When a neutral selenium vacancy (site 3 of 3) in PdSe6Cl2 in P2_1/c (36 atoms per supercell) is calculated with r²SCAN+rVV10, the theoretical widest gap near the Fermi level is 0.931 eV and the theoretical gap between filled and empty levels is 0.931 eV.

We ran DD-RSH-CAM on an aluminum atom occupying a gallium lattice site in NaIn2GaF6 (sodium indium gallium fluoride) in Fm-3m (1 of 4 replaced) and found that its theoretical widest gap near the Fermi level is 5.248 eV and its theoretical gap between filled and empty levels is 5.248 eV.

When scheelite-type MoCaO4 in I4_1/a is calculated with B3LYP, the theoretical widest gap near the Fermi level is 5.152 eV and the theoretical gap between filled and empty levels is 5.152 eV. Measurements on it find a band gap of 3.87 eV (powder, optical band gap).

We ran HSE06 on In2PAs in Pmn2_1 and found that its theoretical widest gap near the Fermi level is 0.729 eV and its theoretical gap between filled and empty levels is 0.729 eV.

When Pb7S5SeTe in Imm2 is calculated with TASK, the theoretical widest gap near the Fermi level is 1.229 eV and the theoretical gap between filled and empty levels is 1.229 eV.

When a tellurium atom occupying a bromine lattice site in NaHClBr in Cm (1 of 9 replaced) is calculated with vdW-DF-cx, the theoretical widest gap near the Fermi level is 3.242 eV and the theoretical gap between filled and empty levels is 0.525 eV.

When ZnMgSiO4 in Cm is calculated with HSE06@PBE, the theoretical widest gap near the Fermi level is 4.184 eV and the theoretical gap between filled and empty levels is 4.184 eV.

When Sr2Sb2O2S3 in C2/m is calculated with r2SCAN, the theoretical widest gap near the Fermi level is 1.339 eV and the theoretical gap between filled and empty levels is 1.339 eV. Measurements on Sr2Sb2O2S3 (P21/c) find a band gap of 2.44 eV (powder, diffuse reflectance).